DFT-PBEsol gives In2NiAg (space group P3m1, #156) (under 16 GPa pressure) (remark: doubtful: the k-mesh, or the interpolation on it, may be too coarse) a density of states within about 0.2 eV of the Fermi level of 0.438 states/eV per atom and a mean Fermi velocity of 6.256 10⁵ m/s.
DFT-r2SCAN predicts that Pt3Ti2ZrSi3 (space group P3m1, #156) (+2% biaxial strain parallel to (0001)) has a hole mass (harmonic mean over directions) of 0.600 m_e, an energy relative to the unstrained cell of 13.27 meV/atom and a mean in-plane stress, positive in tension of 6.019 GPa.
DFT-r2SCAN predicts that Al4In3As6Sb (space group Imm2, #44) (at the lattice parameters of Ga3Al4As6Sb) has a mean electron effective mass of 0.19 m_e.
r²SCAN+D3(BJ) predicts that HP1-SiS2 (uniaxial strain ε = -2.4% along [001]) has a volume of 22.5 Å³/atom. Measurements on unstrained SiS2 (I-42d) find a volume of 21.34 Å³/atom (diffraction).
DFT-PBEsol predicts that Mg3P2O8 (space group Cmce, #64) (+1% biaxial strain parallel to (001)) has an energy relative to the unstrained cell of 1.159 meV/atom and a mean in-plane stress, positive in tension of 2.206 GPa.
DFT-r2SCAN predicts that NbTaAuSb3 (space group I212121, #24) has a density of 11.06 g/cm³, a mean distance to the nearest neighbour of 2.852 Å, a lattice constant a of 5.457 Å, a lattice constant b of 5.458 Å, a lattice constant c of 16.86 Å and a mean distance from the Au site to its 8 nearest neighbours of 2.839 Å.
DFT-r2SCAN gives Mn3WO6 (space group R-3) (-1.5% uniaxial strain along [11-20]) (remark: not the ground state) a lattice constant c of 10.52 Å, a density of 6.249 g/cm³, a mean distance to the nearest neighbour of 1.970 Å, a shortest distance from O to its first shell of neighbours of 1.928 Å, a longest distance from O to its first shell of neighbours of 2.391 Å and a mean transverse strain of 0.621 %. As measured, unstrained Mn3WO6 (R-3) has a = 8.893, c = 10.478 Å (diffraction).
DFT-r2SCAN gives Pb3SeTe2 (space group I4/mmm) a volume of 33.1 Å³/atom.
SevenNet-l3i5 (machine-learned potential) predicts that IrNi6 (space group R-3m) has a shear modulus (Hill average) of 91.62 GPa, a Young's modulus (Hill average) of 242.4 GPa, an elastic constant C11 of 407.3 GPa, an elastic constant C12 of 200.3 GPa, an elastic constant C13 of 118.9 GPa and an elastic constant C33 of 374.4 GPa.
DFT-HSE06 gives Ga2MgSr2As4 (space group C2/m, #12) (remark: doubtful) a calculated smallest direct gap of 0.725 eV.
GAM gives Cu3Pt5 (space group P4/mmm, #123) a calculated band gap of 0.00 eV.
SCAN+rVV10 gives Kr (space group P63/mmc, #194) a volume of 42.5 Å³/atom.
DFT-PBEsol predicts that Ba2CoZnN2 (space group Pmmm) has a calculated band gap of 0.00 eV.
DFT-PBEsol predicts that Y2OsNiGe4 (space group Amm2) has a bulk modulus of 113 GPa.
DFT-HSE06 predicts that SmRbO2 (space group R-3m, #166) (uniaxial strain ε = -0.75% along [0001]) has a largest spin moment on one atom of 5.003 μB.
DFT-PBEsol gives AlIn6P2Sb5 (space group R3m, #160) a formation energy of -0.08 eV/atom.
HSE03 gives WY2 (space group I4/mmm, #139) (under 4 GPa pressure) a density of states within about 0.2 eV of the Fermi level of 1.328 states/eV per atom and a mean Fermi velocity of 3.581 10⁵ m/s.
TASK predicts that OsHBr2Cl4 (space group C2/m, #12) (-3% biaxial strain parallel to (100)) has a largest spin moment on one atom of 2.041 μB.
rev-vdW-DF2 gives SnSSe (space group P63mc, #186) (+2% biaxial strain parallel to (0001)) a volume of 25.3 Å³/atom.
DFT-PBEsol gives NiCuIr4W2 (space group P4/nmm, #129) (+3% biaxial (001) strain at constant perpendicular cell length) a density of states within about 0.4 eV of the Fermi level of 0.715 states/eV per atom, an energy relative to the unstrained cell of 49.73 meV/atom and a mean in-plane stress, positive in tension of 18.12 GPa.
HLE16 gives NiBa3O4 (space group R-3c, #167) (+1% biaxial strain parallel to (0001)) a net magnetic moment of 0.25 μB/atom.
PET-MAD-S 1.6 (machine-learned potential) predicts that SO3 (space group R-3c) has a shear modulus (Hill average) of 226.2 GPa, a Young's modulus (Hill average) of 498.0 GPa, an elastic constant C11 of 447.4 GPa, an elastic constant C12 of 20.56 GPa, an elastic constant C13 of 94.64 GPa and an elastic constant C33 of 596.4 GPa.
DFT-PBEsol gives Nb2CaS6 (space group C2/m, #12) (uniaxial strain ε = -3% along [100]) an energy relative to the unstrained cell of 2.742 meV/atom and a uniaxial stress, positive in tension of -1.160 GPa.
DFT-r2SCAN gives ZrCu2Cs2Te4 (space group C2, #5) a density of 5.278 g/cm³, a mean distance to the nearest neighbour of 2.905 Å, a lattice constant a of 12.63 Å, a lattice constant b of 12.62 Å, a lattice constant c of 8.478 Å and a β of the conventional cell of 112.1 °.
TPSSh gives Al3In2AsSb4 (space group Cm, #8) a calculated smallest direct gap of 1.176 eV.
PBE0 predicts that In4NaI5 (space group R-3m, #166) (+1.2% biaxial strain parallel to (0001)) has a calculated band gap of 2.70 eV.
DFT-HSE06 predicts that VLuPO (space group Pmma, #51) has a net magnetic moment of 0.00 μB/atom.
BEEF-vdW predicts that Mo2TaSe2Te4 (space group P3m1, #156) has a formation energy of -0.41 eV/atom.
GFN1-xTB (tight binding) predicts that CGe14Si (space group P3m1, #156) has a volume of 22.7 Å³/atom.
SCAN predicts that MnZrGe (space group I4/mmm, #139) (+2.25% uniaxial deformation along [001], cell otherwise fixed) (remark: doubtful) has an energy relative to the unstrained cell of 6.362 meV/atom and a uniaxial stress, positive in tension of 5.200 GPa.
vdW-DF2 predicts that MgRuCuZn (space group Pmmm) (+1.2% biaxial strain in the (001) plane) has a density of states within about 0.2 eV of the Fermi level of 0.467 states/eV per atom, a mean Fermi velocity of 3.959 10⁵ m/s, an energy relative to the unstrained cell of 2.337 meV/atom and a mean in-plane stress, positive in tension of 2.061 GPa.
rSCAN predicts that PdAuMn (space group I4mm, #107) (remark: not the ground state) has a density of states within about 0.2 eV of the Fermi level of 0.425 states/eV per atom, a mean Fermi velocity of 6.174 10⁵ m/s, a spin polarisation near the Fermi level of -33.21 % and a largest spin moment on one atom of 3.936 μB.